Calculations on an O atom (bonded to 3 In and 1 Zn; 2.59 Å from the defect) at interstitial H (charge -1; as H on metal; nearest metals In at 2.0 Å, In at 2.0 Å, In at 2.5 Å, In at 3.0 Å and Zn at 3.1 Å) in a-In–Ga–Zn–O with cation ratio In:Ga:Zn = 10:1:1 with r2SCAN (remark: not checked against measurements; a learned potential made the glass; usually not the lowest form at this charge; without the cell's charged background, about 0.2 eV higher per unit of positive charge; with the core hole its sign may differ) yield an initial-state O 1s core-level binding energy shift relative to the O average in the defect-free film of 0.08 eV and an initial-state O 1s core-level shift (CLS) from the same atom's binding energy in the pristine structure of -0.28 eV.
Calculations on the step running along the [010] direction on the (100) facet of Ir (Fm-3m, cubic) (unreconstructed, one layer high, from the vicinal (301) surface with terraces 5.8 Å wide) with PBEsol (remark: such dipoles came out smaller than the few measured ones) yield a step dipole per period along the edge (positive values lower the work function) of 0.276 D.
Calculations on an isolated neutral Cl–Ta atom pair (lowest electronic state found) with scalar-relativistic r²SCAN yield a highest occupied molecular orbital (HOMO) energy at r = 1.3 Å of -4.05 eV, a highest occupied molecular orbital (HOMO) energy at r = 1.4 Å of -3.73 eV, a highest occupied molecular orbital (HOMO) energy at r = 1.5 Å of -3.61 eV, a highest occupied molecular orbital (HOMO) energy at r = 1.6 Å of -3.62 eV, a highest occupied molecular orbital (HOMO) energy at r = 1.8 Å of -3.83 eV and a highest occupied molecular orbital (HOMO) energy at r = 2 Å of -3.57 eV.
Calculations on the electron-attachment-induced fragmentation of vapor-phase BOCl2 into BOCl⁻ and neutral Cl with ωB97M-V//ωB97X-D3(BJ) (remark: not checked against measurements) yield a thermochemical threshold at 0 K of 1.00 eV.
With harmonic transition-state theory on optB88-vdW//rev-vdW-DF2, we obtain for the formation of Co(acac)* and O* from CoO(acac)* on the Co(0001) facet (acac: acetylacetonate) (remark: the same calculation in rev-vdW-DF2 missed its lab check on barriers; the saddle has no imaginary mode on a rigid slab) a log10 k_fwd (s⁻¹) at 200 °C of 7.9, a log10 k_fwd (s⁻¹) at 300 °C of 8.7, a log10 k_fwd (s⁻¹) at 400 °C of 9.2 and a common logarithm of the rate constant of the back reaction in s⁻¹ per site, at 300 °C and unit coverages of 10.8.
Calculations on an O atom (neighbours Zn at 1.98 Å (which has 5 O), Zn at 2.02 Å (4 O), Zn at 2.02 Å (4 O), In at 2.16 Å (5 O); 2.42 Å from the defect) at interstitial H (charge 0; as H on metal; nearest metals Zn at 1.7 Å, In at 2.1 Å, In at 2.4 Å, In at 3.0 Å and In at 3.3 Å) in amorphous In-Zn oxide (In:Zn = 1:1) with r2SCAN (remark: a learned potential made the glass; the structure isn't a minimum in HSE06; this form is never the stable one in HSE06) yield a l = 0 component of the spin population in the atom's PAW augmentation sphere of 0.004 electrons and a p spin population ρ_p inside the atom's PAW sphere of 0.133 electrons.
With harmonic transition-state theory on RPBE//rev-vdW-DF2, we obtain for the Ru(PF3)3_ads → Ru(PF3)2_ads + PF3_ads step on the Ru/Si-terminated surface of CsCl-type RuSi(110) a log10 k_fwd (s⁻¹) at 200 °C of 1.5, a log10 k_fwd (s⁻¹) at 300 °C of 3.4, a log10 k_fwd (s⁻¹) at 400 °C of 4.8 and a common logarithm of the rate constant of the back reaction in s⁻¹ per site, at 300 °C and unit coverages of 3.6.
With optB88-vdW//r²SCAN+rVV10, we obtain for the reaction [C4H9O3P]H* + MoO2Cl2 → [C4H9O3P]MoO2Cl* + HCl at a full inhibitor layer of butylphosphonic acid (bound by BuPO3H2 + OH* → PC4H10O3* + H2O; 3.3 per nm²) on a-HfO2 (6.7 OH/nm²) (1.19 nm² cell) (remark: not checked against measurements; one patch of a glass that a learned potential made; the separated products may be too high) an overall energy change of reaction from isolated reactants to isolated products of -0.05 eV.
With HSE06 on r²SCAN geometries, we obtain for a Zn atom (bonded to 4 O at 1.92 to 2.03 Å) in reduced-density amorphous InGaZnO4 (ρ = 5.53 g cm⁻³) (defect-free, quenched sample 4) (remark: such values missed their lab check; a learned potential made the glass; the sign means little, as η is near 1) a ⁶⁷Zn quadrupole coupling C_Q (eQV_zz/h) of -13.3 MHz.
Calculations on one impact of a neutral 6.8 eV Xe atom on bare Pt(111) (incident at 45° from the normal, on a line that passes 1.63 Å from Pt at the top and 1.95 Å from Pt at the top, slab at 0 K, depths below the host's highest atom, negative above it) with r²SCAN molecular dynamics (remark: one trajectory, not a mean) yield a potential energy change at 1.3 fs of -0.06 eV, a potential energy change at 24 fs of -0.10 eV, a potential energy change at 44.4 fs of -0.12 eV, a potential energy change at 64.8 fs of -0.04 eV, a potential energy change at 85.5 fs of 0.36 eV and a potential energy change at 107.2 fs of 1.33 eV.
Calculations on the IrSi (101) surface (Pnma, orthorhombic) (outer planes as cut: Si/Si/Si/Ir2 at depths of 0.0/1.0/1.5/1.7 Å, axes: 5.6 × 3.3 × 6.3 Å) with optB88-vdW//rev-vdW-DF2 (remark: not checked against measurements) yield a work function of 5.12 eV. When IrSi (Pnma) is measured, the work function is 5.08 eV (photoemission in UHV).
Calculations on ZnO (P63mc) (wurtzite structure, in shear on (10-10) along [-12-10], other stresses relaxed) with r2SCAN yield a length of the most stretched Zn–O bond at 17.5% shear strain of 1.980 Å, a length of the most stretched Zn–O bond at 21% shear strain of 1.984 Å, a length of the most stretched Zn–O bond at 24.5% shear strain of 1.991 Å, a length of the most stretched Zn–O bond at 26.2% shear strain of 1.994 Å and a length of the most stretched Zn–O bond at 28% shear strain of 1.999 Å.
Calculations on the gas-phase dissociative ionization e⁻ + SiF2(OEt) → SiF(OEt) + F⁺ + 2 e⁻ with PBE0-D3(BJ)//ωB97X-D3(BJ) (remark: not checked against measurements) yield a thermochemical threshold at 0 K of 21.94 eV.
Calculations on L10 ZnPd (P4/mmm, tetragonal) with HSE06 (remark: not checked against measurements) yield a Sharvin conductance per unit area through the (001) plane of 0.919 ×10¹⁵ S/m², a Sharvin conductance per unit area through the (100) plane of 0.613 ×10¹⁵ S/m², a Sharvin conductance per unit area through the (110) plane of 0.521 ×10¹⁵ S/m², a Sharvin conductance per unit area through the (101) plane of 0.693 ×10¹⁵ S/m², a Sharvin conductance per unit area through the (111) plane of 0.655 ×10¹⁵ S/m² and a ⟨G/A⟩ in the ballistic limit, averaged over all plane normals of 0.677 ×10¹⁵ S/m².
With LAK on r²SCAN geometries, we obtain for a Ga atom (bonded to 4 O; 3.56 Å from the defect) at interstitial H (charge -1; as H on metal; nearest metals Zn at 1.7 Å, Zn at 1.9 Å, Ga at 2.4 Å, Ga at 3.2 Å and Zn at 3.3 Å) in amorphous Ga-Zn oxide (Ga:Zn = 1:1) (remark: such values missed their lab check; a learned potential made the glass; usually not the lowest form at this charge) a quadrupole interaction constant C_Q of the ⁷¹Ga nucleus of 27.4 MHz.
With harmonic transition-state theory on optB88-vdW//rev-vdW-DF2, we obtain for the reaction cyclo[CH2CH2CH2CH2CH2]* → cyclo[CH2CH2CH2CH2CH]* + H* on Ni(111) (remark: the same calculation in rev-vdW-DF2 missed its lab check on barriers) a log10 k_fwd (s⁻¹) at 200 °C of 4.8, a log10 k_fwd (s⁻¹) at 300 °C of 6.1, a log10 k_fwd (s⁻¹) at 400 °C of 7.0, a common logarithm of the rate constant of the back reaction in s⁻¹ per site, at 300 °C and unit coverages of 9.4 and a log₁₀ of the surface reaction probability per collision from the gas phase at 300 °C of -4.3.